monoclinic Sr₂Pt₂Sn (C2/c) | mBEEF (remark: doubtful: it includes the strain energy of another functional's geometry) | ΔHf: -0.9 eV per atom
tetragonal IrCu₇ (P4/mmm), neutral vacant Ir site (Va_Ir), 32-atom supercell | r2SCAN | mean outward displacement of first-shell atoms from the defect site: -0.042 Å | largest atomic shift in the host crystal: 0.044 Å
orthorhombic CSn₃ (Pmmn) | PET-OMat-S (machine-learned potential) | ΔHf: 0.6 eV per atom
monoclinic BaAgSbSe₃ (P2₁/m) | HSE06 | electron effective mass m*: 0.27 mₑ
triclinic FeCo₂PdB₄ (P1̄) | PBEsol | mass per unit volume: 8.190 g/cm³ | average nearest-neighbor distance: 1.947 Å | a-axis length: 3.986 Å | lattice constant b: 5.316 Å | c: 6.195 Å | average distance from Pd to its 7 nearest neighbors: 2.218 Å
triclinic Ni₆V₆O₁₉Cl₂ (P1), pair arrangement: intermediate | PBEsol | M_tot per cell: 10 μ_B | maximum site-projected spin moment: 1.464 μ_B
WMoS4 (Amm2) | r2SCAN | theoretical width of the largest electronic gap close to EF: 1.115 eV | theoretical electronic gap between occupied and empty levels: 1.115 eV [experiment: WMoS4 (alloy, P63/mmc): band gap 1.4 eV (photoluminescence at ambient conditions)]
Ba₂MgF₆, (100) slab, thickness ≈ 8 Å, indices referred to the ordered cell | HISS | ionisation energy: 9.6 eV
orthorhombic Sr₂Si (distrontium silicide) (Pnma), (110) surface, 6.4 Å thick film | PBEsol | average nearest-neighbor distance: 3.002 Å | distance between the top and bottom atomic planes of the slab: 6.521 Å | smallest interatomic separation: 2.616 Å
trigonal RbLiTeCl₆ (P312) | rev-vdW-DF2 | theoretical min. direct gap: 3.112 eV
Nb4Mo (I4/m), (101) surface, 8.8 Å film | HISS | theoretical band gap: 0.0 eV
monoclinic ordered ZnSe₀.₂₅Te₀.₂₅S₀.₅ (Cm) | PET-OMat-S (machine-learned potential) | compression modulus: 56 GPa
rhombohedral AuSn₂Bi (R3̄m) | PBEsol | ΔHf: -0.1 eV per atom
orthorhombic CaTi₂O₄ (Cmcm) | GFN1-xTB (tight binding) | V/N: 7 Å³ per atom [experiment: volume 10.87 Å³/atom (diffraction)]
orthorhombic ordered CuIn₀.₅Ga₀.₅O₂ (Imm2), Sn-on-In substitution (Sn_In), 1-in-4 replacement | HSE06 | theoretical electronic gap between occupied and empty levels: 0.000 eV
HgZn2SSe2 (Imm2), (010) surface, 6.1 Å film | HSE06 | electron affinity χ: 3.9 eV
PdAl (P213), As substituting for Al, 1 in 16 | HSE06 | electronic DOS in a window of about ±0.4 eV centered on the Fermi energy: 0.143 states/eV per atom
HfMoSn2Se8 (C2/m), sheet, 1 layer | HSE12s (remark: not the ground state) | theoretical band gap: 0.0 eV
FeAgCuO4 (C2/c), Pb substituting for Ag, 1 in 4 | PBEsol | a-axis length: 8.039 Å | lattice constant b: 9.692 Å | c: 5.650 Å | average distance from the impurity site to the 4 nearest atoms: 2.234 Å | volumetric strain based on volume per atom: 2.713 %
cubic MgRhPdGa (F4̄3m), neutral vacant Mg site (Va_Mg), relative to the pure elements, supercell of 32 atoms | r2SCAN+D3(BJ) | defect formation enthalpy ΔHf: 1.7 eV
Li2FeAlO4 (Pmn21), neutral Li vacancy, 32-atom cell | r2SCAN | M_tot per cell: 19 μ_B | maximum site-projected spin moment: 3.926 μ_B
SnGeS2Se2 (P21/m), sheet, 3 layers | r2SCAN+rVV10 (remark: doubtful) | ionisation energy: 6.4 eV
monoclinic ordered PbSr₀.₅Ca₀.₅Te₂ (P2/m) | HSE06 | direction-averaged hole mass mh (harmonic mean): 0.324 mₑ
rhombohedral Cd₃Hg₂Zn₂S₇ (R3m) | PET-OMat-S (machine-learned potential) | stiffness matrix element C44: 17.16 GPa | ν_VRH: 0.341